Simulation summary

- Mg3ZnS4 (space group P-43m): DFT-PBEsol maximum zone-centre phonon frequency ω_max of the modelled cell 341.7 cm-1, mixing energy relative to ZnS and MgS in the F-43m structure 11.06 meV/atom
- fluorite CdF2 (space group Fm-3m): DFT-PBEsol maximum zone-centre phonon frequency ω_max of the modelled cell 395.5 cm-1, Voigt-Reuss-Hill Poisson ratio ν_VRH 0.368, longitudinal wave speed cL in a polycrystal 4.887 km s⁻¹, S-wave velocity of the polycrystalline material 2.232 km s⁻¹, ΘD (elastic) 317.8 K; vs experiment: Poisson's ratio 0.358 (fluorite, 295 K, Hill average of single-crystal constants, ultrasonic pulse), longitudinal speed of sound 4.838 km/s (fluorite, 295 K, Hill average of single-crystal constants, ultrasonic pulse), transverse speed of sound 2.274 km/s (fluorite, 295 K, Hill average of single-crystal constants, ultrasonic pulse), Debye temperature 328 K
- ordered Mg0.5Zn0.5O (space group P4/mmm, #123): DFT-PBEsol maximum zone-centre phonon frequency ω_max of the modelled cell 495.7 cm-1, mixing energy relative to MgO and ZnO in the Fm-3m structure -7.574 meV/atom
- Cu: DFT-PBEsol maximum zone-centre phonon frequency ω_max of the modelled cell 256.3 cm-1, Voigt-Reuss-Hill Poisson ratio ν_VRH 0.340, longitudinal wave speed cL in a polycrystal 5.121 km s⁻¹, S-wave velocity of the polycrystalline material 2.520 km s⁻¹, ΘD (elastic) 374.8 K; vs experiment: Poisson's ratio 0.35 (fcc, 293 K), longitudinal speed of sound 4760 m/s (fcc), transverse speed of sound 2270 m/s (298 K, rolled), Debye temperature 310 K (fcc, approximate, temperature dependent)
- Ag: DFT-PBEsol maximum zone-centre phonon frequency ω_max of the modelled cell 175.0 cm-1, Voigt-Reuss-Hill Poisson ratio ν_VRH 0.365, longitudinal wave speed cL in a polycrystal 3.917 km s⁻¹, S-wave velocity of the polycrystalline material 1.806 km s⁻¹, ΘD (elastic) 237.3 K; vs experiment: Poisson's ratio 0.37 (fcc, 298 K), longitudinal speed of sound 3600 m/s, or 3.6 km/s (typical value), transverse speed of sound 1.61 km/s (polycrystal, 295 K), Debye temperature 216 K (290 K, from elastic constants)
- ordered Na1.5Li0.5O (space group Pn-3m, #224): DFT-PBEsol maximum zone-centre phonon frequency ω_max of the modelled cell 400.4 cm-1
- TaNb3C4 (space group Pm-3m): DFT-PBEsol maximum zone-centre phonon frequency ω_max of the modelled cell 602.0 cm-1, mixing energy relative to TaC and NbC in the Fm-3m structure -2.503 meV/atom
- zinc-blende BP (space group F-43m, #216): DFT-PBEsol maximum zone-centre phonon frequency ω_max of the modelled cell 811.6 cm-1
- Li8OTe3 (space group Pm-3m, #221): PET-MAD-S 1.6 (machine-learned potential) maximum zone-centre phonon frequency ω_max of the modelled cell 475.4 cm-1
- ordered K1.75Li0.25S (space group P-43m, #215): PET-OMAD-S (machine-learned potential) maximum zone-centre phonon frequency ω_max of the modelled cell 202.8 cm-1
- Li7Mg (space group P-6m2, #187): MEAM (force field) maximum zone-centre phonon frequency ω_max of the modelled cell 259.7 cm-1, alloy formation energy referenced to the P63/mmc phases of magnesium and lithium -5.138 meV/atom
- BaPb3Se4 (space group Pm-3m, #221): DFT-PBEsol (remark: doubtful) maximum zone-centre phonon frequency ω_max of the modelled cell 172.0 cm-1